Computed values

At the r2SCAN level, RhOsO$_{4}$ (rhodium osmium oxide) in Cmmm shows a calculated band gap of 0.00 eV.

When La2NiMnO6 (P21/c) is measured, the band gap is 1.4 eV. At the HSE06 level, double perovskite lanthanum nickel manganite in P2$_{1}$/c shows a calculated band gap of 2.92 eV.